DFT results

formula, space group, functional, remark, result, experimental value
CuMg₂InSe₄ (copper magnesium indium selenide), "Cm, No. 8", HSE06 hybrid DFT, -, computed minimum direct band gap 1.00 eV, -
titanium(IV) carbonate, "R-3, No. 148", HSE06 hybrid DFT, -, computed minimum direct band gap 4.22 eV, -
PrSF, "P4/nmm, No. 129", HSE06 hybrid DFT, 4f levels left out, computed minimum direct band gap 2.16 eV; computed band gap including spin-orbit coupling 2.08 eV, "optical gap 2.6 eV (tetragonal, PbFCl type, diffuse reflectance)"
InAl₂P₃ (indium aluminum phosphide), "Cc, No. 9", HSE06 hybrid DFT, -, computed minimum direct band gap 2.51 eV; computed band gap including spin-orbit coupling 2.29 eV; theoretical density 3.29 g/cm³; decomposition energy (negative if stable) 5 meV/atom, -
K₂Pb₂Te₃ (potassium lead telluride), "I2₁3, No. 199", HSE06 hybrid DFT, -, computed minimum direct band gap 1.74 eV, -
MgZn₂Te₃ (magnesium zinc telluride), "Imm2, No. 44", HSE06 hybrid DFT, -, computed minimum direct band gap 2.56 eV; computed band gap including spin-orbit coupling 2.27 eV, -
Cu₃Mo₂O₉ (copper molybdenum oxide), "P-1, No. 2", r2SCAN meta-GGA, -, computed minimum direct band gap 1.26 eV, -
Hg₄BeSe₅ (mercury beryllium selenide), "I-4, No. 82", HSE06 hybrid DFT, -, computed minimum direct band gap 0.61 eV, -
Ca2SiO4, Pbam, HSE06 hybrid DFT, -, computed minimum direct band gap 5.26 eV; theoretical density 3.71 g/cm³; decomposition energy (negative if stable) 325 meV/atom, "Ca2SiO4 (II, orthorhombic): density 3.28 g/cm³ (298 K)"
KTbTe₂ (potassium terbium telluride), "R-3m, No. 166", HSE06 hybrid DFT, 4f levels left out, computed minimum direct band gap 2.97 eV; computed band gap including spin-orbit coupling 1.65 eV, -
TiVO₃ (titanium vanadium oxide), "R3c, No. 161", HSE06 hybrid DFT, -, computed minimum direct band gap 1.84 eV; theoretical density 4.74 g/cm³; decomposition energy (negative if stable) 21 meV/atom, -
clinopyroxene zinc metasilicate, "C2/c, No. 15", HSE06 hybrid DFT, -, computed minimum direct band gap 5.71 eV, -
GeF4, I-43m, HSE06 hybrid DFT, -, computed minimum direct band gap 8.14 eV, -
V₂SiO₅, "P-1, No. 2", HSE06 hybrid DFT, -, computed minimum direct band gap 3.04 eV, -
orthorhombic barium bromide, "Pnma, No. 62", HSE06 hybrid DFT, -, computed minimum direct band gap 5.43 eV, -
CdAl4As4Se, R3m, HSE06 hybrid DFT, -, computed minimum direct band gap 2.42 eV, -
AgIn2SbTe2, I-4m2, HSE06 hybrid DFT, -, computed minimum direct band gap 0.49 eV; computed band gap including spin-orbit coupling 0.26 eV, -
pyrochlore Bi2Sn2O7, Fd-3m, HSE06 hybrid DFT, -, computed minimum direct band gap 4.21 eV; computed band gap including spin-orbit coupling 3.36 eV, "Bi2Sn2O7 (phase not stated): optical gap 2.75 eV (Tauc plot, hydrothermal powder, UV-vis diffuse reflectance)"
Mg₂Sn₂As₃P, "C2, No. 5", HSE06 hybrid DFT, -, computed minimum direct band gap 1.49 eV, -
Ba₂ZnTeO₆, "R-3m, No. 166", HSE06 hybrid DFT, -, computed minimum direct band gap 3.89 eV; computed band gap including spin-orbit coupling 3.85 eV, "band gap 3.52 eV (12-layer polytype, powder, UV-visible absorption)"
CuCdAlTe₃ (copper cadmium aluminum telluride), "Cm, No. 8", HSE06 hybrid DFT, -, computed minimum direct band gap 1.47 eV; theoretical density 5.40 g/cm³; decomposition energy (negative if stable) 19 meV/atom, -
Ag₂SnTeS₂, "Imm2, No. 44", HSE06 hybrid DFT, -, computed minimum direct band gap 0.94 eV; computed band gap including spin-orbit coupling 0.92 eV, -
Sn₂As₂Te₅, "P-3m1, No. 164", HSE06 hybrid DFT, -, computed minimum direct band gap 0.31 eV; computed band gap including spin-orbit coupling 0.14 eV, -
spinel magnesium scandium selenide, "Fd-3m, No. 227", HSE06 hybrid DFT, -, computed minimum direct band gap 2.03 eV; computed band gap including spin-orbit coupling 1.87 eV, "band gap 2.3 eV (powder, optical absorption)"